Simulation summary

When TlAl2TeBr5 in P-1 is calculated with a learned potential, on a structure that the potential relaxed and DFT didn't, the volume after relaxation with a machine-learning interatomic potential instead of DFT is 33.93 Å³/atom, the E_f (MLIP energy and geometry, not DFT-relaxed) is -1.097 eV atom⁻¹ and the energy relative to competing phases from a machine-learning potential, on a geometry optimized with the potential but not with DFT is 30 meV atom⁻¹. When NaCuNb2O6 in #146 is calculated with a learned potential, on a structure that the potential relaxed and DFT didn't, the volume after relaxation with a machine-learning interatomic potential instead of DFT is 11.39 Å³/atom, the E_f (MLIP energy and geometry, not DFT-relaxed) is -2.403 eV atom⁻¹ and the energy relative to competing phases from a machine-learning potential, on a geometry optimized with the potential but not with DFT is 51 meV atom⁻¹. When sodium manganese trifluoride in #146 is calculated with a learned potential, on a structure that the potential relaxed and DFT didn't, the volume after relaxation with a machine-learning interatomic potential instead of DFT is 13.07 Å³/atom, the E_f (MLIP energy and geometry, not DFT-relaxed) is -2.984 eV atom⁻¹ and the energy relative to competing phases from a machine-learning potential, on a geometry optimized with the potential but not with DFT is 16 meV atom⁻¹. Experiment gives NaMnF3 (Pnma) a volume of 12.76 Å³/atom (diffraction). We ran a learned potential, on a structure that the potential relaxed and DFT didn't on NaMgN in #62 and found that its volume after relaxation with a machine-learning interatomic potential instead of DFT is 12.25 Å³/atom, its E_f (MLIP energy and geometry, not DFT-relaxed) is -0.361 eV atom⁻¹ and its energy relative to competing phases from a machine-learning potential, on a geometry optimized with the potential but not with DFT is 145 meV atom⁻¹. We ran a learned potential, on a structure that the potential relaxed and DFT didn't on PbBiFeS4 in #62 and found that its volume after relaxation with a machine-learning interatomic potential instead of DFT is 24.18 Å³/atom, its E_f (MLIP energy and geometry, not DFT-relaxed) is -0.290 eV atom⁻¹ and its energy relative to competing phases from a machine-learning potential, on a geometry optimized with the potential but not with DFT is 186 meV atom⁻¹. We ran a learned potential, on a structure that the potential relaxed and DFT didn't on SiSO5 in Pnma and found that its volume after relaxation with a machine-learning interatomic potential instead of DFT is 9.71 Å³/atom, its E_f (MLIP energy and geometry, not DFT-relaxed) is -2.015 eV atom⁻¹ and its energy relative to competing phases from a machine-learning potential, on a geometry optimized with the potential but not with DFT is 58 meV atom⁻¹. We ran a learned potential, on a structure that the potential relaxed and DFT didn't on Bi2Ni2Cr2O11 in P321 and found that its volume after relaxation with a machine-learning interatomic potential instead of DFT is 13.25 Å³/atom, its E_f (MLIP energy and geometry, not DFT-relaxed) is -1.381 eV atom⁻¹ and its energy relative to competing phases from a machine-learning potential, on a geometry optimized with the potential but not with DFT is 87 meV atom⁻¹. When YCo3Ni2 in #191 is calculated with a learned potential, on a structure that the potential relaxed and DFT didn't, the volume after relaxation with a machine-learning interatomic potential instead of DFT is 13.58 Å³/atom, the E_f (MLIP energy and geometry, not DFT-relaxed) is -0.197 eV atom⁻¹ and the energy relative to competing phases from a machine-learning potential, on a geometry optimized with the potential but not with DFT is 39 meV atom⁻¹. When copper ferrite in #122 is calculated with a learned potential, on a structure that the potential relaxed and DFT didn't, the volume after relaxation with a machine-learning interatomic potential instead of DFT is 11.53 Å³/atom, the E_f (MLIP energy and geometry, not DFT-relaxed) is -1.326 eV atom⁻¹ and the energy relative to competing phases from a machine-learning potential, on a geometry optimized with the potential but not with DFT is 144 meV atom⁻¹. As measured, CuFe2O4 (phase not stated) has a formation enthalpy of -231.35 kcal/mol (298 K). We ran a learned potential, on a structure that the potential relaxed and DFT didn't on LiNbN2 in #194 and found that its volume after relaxation with a machine-learning interatomic potential instead of DFT is 10.20 Å³/atom, its E_f (MLIP energy and geometry, not DFT-relaxed) is -0.690 eV atom⁻¹ and its energy relative to competing phases from a machine-learning potential, on a geometry optimized with the potential but not with DFT is 312 meV atom⁻¹. We ran a learned potential, on a structure that the potential relaxed and DFT didn't on Cs3PdAuO4 in #1 and found that its volume after relaxation with a machine-learning interatomic potential instead of DFT is 24.00 Å³/atom, its E_f (MLIP energy and geometry, not DFT-relaxed) is -1.001 eV atom⁻¹ and its energy relative to competing phases from a machine-learning potential, on a geometry optimized with the potential but not with DFT is 46 meV atom⁻¹. We ran a learned potential, on a structure that the potential relaxed and DFT didn't on BeSiO3 in Cc and found that its volume after relaxation with a machine-learning interatomic potential instead of DFT is 11.70 Å³/atom, its E_f (MLIP energy and geometry, not DFT-relaxed) is -3.064 eV atom⁻¹ and its energy relative to competing phases from a machine-learning potential, on a geometry optimized with the potential but not with DFT is 120 meV atom⁻¹.